| Compound | Symmetry | System | Method | Remark | Result | observed |
|---|---|---|---|---|---|---|
| Ca3VN3 | Cmcm | - | GW (G₀W₀@r²SCAN) | - | computed band gap 1.68 eV | - |
| Ba2GaHP4O14 | P-1 | - | r²SCAN+rVV10 | - | volume 12.4 Å³/atom | volume 12.57 Å³/atom (295 K, diffraction) |
| double perovskite Ba2ScNbO6 | Fm-3m | - | HSE06 | - | computed least direct gap 4.23 eV; computed band gap with spin-orbit coupling 4.20 eV | - |
| CaB6O10 | P21/c | - | r2SCAN | - | density 2.54 g/cm³; energy above competing phases -6 meV/atom; cohesive energy 6.71 eV/atom | density 2.546 g/cm³ (single crystal, X-ray density, X-ray diffraction) |
| SrCaS2 | P4/mmm | - | DD-r²SCANH with spin-orbit coupling | - | computed band gap 4.21 eV | - |
| Chevrel-phase PrMo6S8 | - | - | r2SCAN | 4f moments left out | net magnetic moment 0.00 μB/atom | - |
| CaBi6O4(PO4)4 | P-1 | - | r²SCAN+rVV10 | - | density 7.03 g/cm³; energy above competing phases -26 meV/atom; cohesive energy 5.02 eV/atom | - |
| WC-type NbN | - | (10-11) facet | PBEsol | - | surface energy 3.11 J/m2 | - |
| EuAl2Se4 | Cccm | - | r2SCAN | - | shear modulus 22 GPa; Young's modulus 55 GPa | - |
| Sr3Ga3SbSi2O14 | P321 | Na interstitial | r²SCAN, against HSE06's band edges | - | defect's donor level, below the conduction-band bottom 0.80 eV; defect's acceptor level, above the valence-band top 4.85 eV; defect's deepest level, from the nearer band edge 0.80 eV | - |
| AgCd2GaSe4 | I-42m | - | r²SCAN+rVV10 | - | density 5.65 g/cm³; energy above competing phases 2 meV/atom; cohesive energy 3.08 eV/atom | AgCd2GaSe4 (orthorhombic wurtzite superstructure): density 5.763 g/cm³ (calculated from lattice parameters) |
| YCu2Sb2 | P4/nmm | - | r2SCAN | - | net magnetic moment 0.00 μB/atom | - |
| NiAs-type ZrTe | P63/mmc | - | r2SCAN | - | bulk modulus 99 GPa | - |
| ThW2Si2C | P4/mmm | (102) facet | r²SCAN+rVV10 | - | work function 4.22 eV | - |
| Ba5OS4 | I4 | - | HSE06 | - | computed least direct gap 3.34 eV; computed band gap with spin-orbit coupling 3.20 eV | - |
| ZrNiAl-type DyPdAl | - | - | r2SCAN | - | formation energy -0.92 eV/atom | - |